DFT-PBE predicts that Y2ScAlO6 (space group P-6m2, hexagonal) (ε_biax = +0.5% in the (0001) plane) has a cell volume per atom of 13.0 Å^3/atom.
DFT-r2SCAN gives HfVO4 (space group R-3m, rhombohedral) a cell volume per atom of 9.7 Å^3/atom.
r2SCAN+D4 predicts that ordered InP0.25As0.5Sb0.25 (space group R3m, rhombohedral) has a cell volume per atom of 29.1 Å^3/atom.
DFT-PBEsol predicts that CSi7 (space group Amm2, orthorhombic) (ε_biax = +1.2% in the (100) plane) has a cell volume per atom of 17.6 Å^3/atom.
optB88-vdW gives W2MoReS8 (space group Imm2) (-1.2% uniaxial strain along [100]) a cell volume per atom of 18.3 Å^3/atom.
CHGNet 0.3.0 (machine-learned potential) gives ZrWN2 (space group R-3m, rhombohedral) (pressurized to 10 GPa) a cell volume per atom of 10.9 Å^3/atom.
DFT-PBEsol predicts that Zr3GeO8 (space group P-4m2, tetragonal) has a cell volume per atom of 10.9 Å^3/atom. Measurements on Zr3GeO8 (I-42m) find a volume of 10.91 Å³/atom (diffraction).
PET-MAD-S 1.6+D3(BJ) (machine-learned potential) predicts that ordered Hg0.5Zn0.5S (space group R3m, rhombohedral) (pressurized to 4 GPa) has a cell volume per atom of 21.1 Å^3/atom.
PET-MAD-S 1.6 (machine-learned potential) gives WS3 (space group P6/mmm) a cell volume per atom of 27.1 Å^3/atom.
DFT (LDA) gives 2H-CuScO2 (space group P63/mmc) a cell volume per atom of 12.2 Å^3/atom. In the lab, CuScO2 (P63/mmc) shows a volume of 12.79 Å³/atom (250 K, diffraction).
DFT-PBEsol predicts that LaSbSc2O6 (space group R32, rhombohedral) (pressurized to 4 GPa) has a cell volume per atom of 12.6 Å^3/atom.
SevenNet-l3i5 (machine-learned potential) gives Ba2BiNbO6 (space group Pmm2, orthorhombic) a cell volume per atom of 18.4 Å^3/atom.
SevenNet-l3i5 (machine-learned potential) gives SbO2 (space group P42/mnm, tetragonal) a cell volume per atom of 13.9 Å^3/atom. Measurements on SbO2 (Pna21) find a volume of 12.81 Å³/atom (diffraction).
DFT-PBEsol gives CuGaO2 (space group Cmmm, orthorhombic) (initial space group Cmmm, variant 1) a cell volume per atom of 12.3 Å^3/atom. Measurements on CuGaO2 (R-3m) find a volume of 11.32 Å³/atom (diffraction).
DFT-PBEsol gives stannite-type Cu2MgSnSe4 a cell volume per atom of 23.7 Å^3/atom.
PET-OMat-S (machine-learned potential) gives ZrMoRuAu (space group F-43m, cubic) (pressurized to 2 GPa) a cell volume per atom of 17.1 Å^3/atom.